compound	space group	case	theory	remark	result	observed
MgCdSe2	Cm	at 1 GPa	r²SCAN	-	ε(0) 7.9	-
AlBiSe	P2_1/m	-2.4% uniaxial strain along [010]	rVV10	-	frequency of the lowest Γ-point optical mode (negative values denote imaginary frequencies) 43.73 cm⁻¹	-
PtTa2V	P4/mmm	-	r2SCAN+SOC	-	density of states N(E) averaged over approximately EF ± 0.2 eV 0.880 states/eV per atom; mean carrier speed at the Fermi energy 3.342 10⁵ m/s	-
Lu2S3	Fddd	-	GGA-PBEsol	without LO-TO splitting	highest optical phonon frequency at Γ 328 cm⁻¹	Lu2S3 (R-3c): highest zone-centre phonon = 312 cm⁻¹ (doped, highest Raman peak)
AuF2	Cmce	-	rVV10	-	density of states N(E) averaged over approximately EF ± 0.2 eV 0.532 states/eV per atom	-
Ge2Pb3Se2Te3	Imm2	-	GGA-PBEsol	without LO-TO splitting	highest optical phonon frequency at Γ 158 cm⁻¹	-
KRbS	P4_2/mmc	-	PET-OMAD-S (machine-learned potential)	-	volume per atom 35.4 Å³ per atom	-
NOP	I2_12_12_1	-	LDA	-	calculated minimum direct band gap 5.534 eV	-